Si6Ge5Sn (space group Cm)
functional: GFN1-xTB (tight binding)
remark: without LO-TO splitting
maximum zone-center phonon frequency (no LO-TO splitting): 465 cm-1

ordered RuGe0.25Si0.75 (space group R3), +2% equibiaxial strain in (0001)
functional: DFT-PBEsol
remark: without LO-TO splitting
maximum zone-center phonon frequency (no LO-TO splitting): 415 cm-1

beta-GaS, -1.5% equibiaxial strain in (0001)
functional: PBE+D3
remark: without LO-TO splitting
maximum zone-center phonon frequency (no LO-TO splitting): 376 cm-1
observed: unstrained GaS (layered hexagonal, P63/mmc): highest zone-centre phonon = 359 cm⁻¹ (Raman spectroscopy)

C40 WSi2
functional: SevenNet-l3i5 (machine-learned potential)
remark: without LO-TO splitting
maximum zone-center phonon frequency (no LO-TO splitting): 366 cm-1
observed: WSi2 (I4/mmm): highest zone-centre phonon = 450 cm⁻¹ (film, Raman scattering)

Pb2ZrSnO6 (space group Pmm2)
functional: SevenNet-0 (machine-learned potential)
remark: without LO-TO splitting
maximum zone-center phonon frequency (no LO-TO splitting): 721 cm-1

NbSiBi (space group P4/nmm)
functional: PET-OMat-S (machine-learned potential)
remark: without LO-TO splitting
maximum zone-center phonon frequency (no LO-TO splitting): 343 cm-1

CaLaFe2O6 (space group Fm-3m)
functional: DFT-PBE
remark: without LO-TO splitting
maximum zone-center phonon frequency (no LO-TO splitting): 590 cm-1

zinc-blende NbN (space group F-43m)
functional: SevenNet-0 (machine-learned potential)
remark: without LO-TO splitting
maximum zone-center phonon frequency (no LO-TO splitting): 216 cm-1